Simulation summary

- WSe2, In substituting for W in a sheet, 1 in 12: r²SCAN total magnetic moment per cell 3 Bohr magnetons, largest single-site spin moment (m$_{max}$) 0.345 Bohr magnetons
- cubic Mg$_2$Si, Nb at the Mg position (Nb$_\text{Mg}$), dopant: Nb, 2.5%: r²SCAN+rVV10 (remark: doubtful: the moment doesn't fit the electron count, so bands are partly filled on this k-mesh) total magnetic moment per cell 2.039 Bohr magnetons, largest single-site spin moment (m$_{max}$) 1.212 Bohr magnetons
- MgHfZrZn (P4mm): GGA-PBEsol formation energy -0.09 eV atom⁻¹
- TiO$_2$-II (Pbcn), Te at the Ti position (Te$_\text{Ti}$), 1 of 8 replaced: r²SCAN+SOC calculated largest spacing between adjacent energy levels near the Fermi level 1.509 eV, calculated HOMO-LUMO gap 1.509 eV; vs observed: TiO2 (Pbcn): band gap 3.18 eV (powder, nanostructure, valence-loss EELS and UV-VIS diffuse reflectance)
- LaNiO$_3$(010) slab (C2/c), 5.4 Å thin film: r²SCAN workfunction 5.73 eV
- Fe$_2$Co$_5$Si (Pbam), neutral Co-on-Si antisite defect (Co$_\text{Si}$), 32 atoms per supercell: HISS electronic DOS in a window of about ±0.4 eV centered on the Fermi energy 0.246 states/eV per atom, spin polarization near the Fermi level -15.54 %, total magnetic moment per cell 60.47 Bohr magnetons, largest single-site spin moment (m$_{max}$) 3.293 Bohr magnetons
- VPtGa(110) slab (I4mm), 3.9 Å thin film: r²SCAN mean NN distance 2.516 Å, distance between the top and bottom atomic planes of the slab 2.313 Å, shortest nearest-neighbor distance 2.442 Å
- CeNiAl$_3$Si (Cm): HSE formation energy -0.58 eV atom⁻¹
- ScAu$_8$Ag$_2$, (100) thin film, thickness: approx. 14 Å, indexing: ordered cell, substitution: Li for outermost Ag: vdW-DF-cx calculated band gap 0.00 eV
- PbCdBr2I2 (C2/m), sheet, 3 layers: DFT-LDA E$_{vac}$ − E$_{CBM}$ 4.27 eV
- InB$_3$N$_4$(11-20) slab (P3m1), 6.9 Å thin film: HSE12s calculated band gap 1.17 eV
- AgZn$_4$In (F-43m), neutral In-on-Zn antisite defect (In$_\text{Zn}$), 24-atom host supercell, chemical potentials taken from the elemental phases: r²SCAN+SOC (remark: doubtful) E$_f$ 0.79 eV